orthorhombic ordered HfSn0.5Ge0.5O4 (Immm, #71), at 7.5 GPa / MACE-MPA-0 (machine-learned potential) / mean atomic volume: 11.5 Å³/atom
trigonal tin(IV) oxide (P3_121, #152), under biaxial strain of -0.5% in the (10-10) plane / PBE / mean atomic volume: 18.4 Å³/atom [experiment: unstrained SnO2 (P42/mnm): volume = 11.91 Å³/atom (diffraction)]
cubic potassium chlorostannate (Fm-3m, #225) / PET-MAD-S 1.6 (machine-learned potential) / mean atomic volume: 27.8 Å³/atom [experiment: volume = 27.64 Å³/atom (diffraction)]
trigonal ordered CdS0.125Se0.5Te0.375 (P3m1, #156), under biaxial strain of +1% in the (0001) plane / Stillinger-Weber (force field) / mean atomic volume: 29.9 Å³/atom
monoclinic lithium iridate (C2/m, #12) / PBEsol / mean atomic volume: 12.7 Å³/atom
tetragonal In6P3As2Sb (P-4m2, #115) / PBEsol / mean atomic volume: 27.6 Å³/atom
orthorhombic Sn2CTe6 (C222, #21), at 2 GPa / PBE / mean atomic volume: 40.6 Å³/atom
tetragonal ordered Cd0.2Hg0.8Se (I-4m2, #119) / PBE / mean atomic volume: 31.3 Å³/atom
monoclinic ScAl2B5N8 (Cm, #8) / PET-OMAD-S (machine-learned potential) / mean atomic volume: 7.9 Å³/atom
monoclinic TaMoAs2Cl2 (Cm, #8), +2.4% [001] uniaxial strain / PBE+D3(BJ) / mean atomic volume: 19.0 Å³/atom
PtCu (P-6m2) / PW91 / mean atomic volume: 14.1 Å³/atom
orthorhombic ErCoTl4 (Cmcm, #63) / PBE / mean atomic volume: 25.0 Å³/atom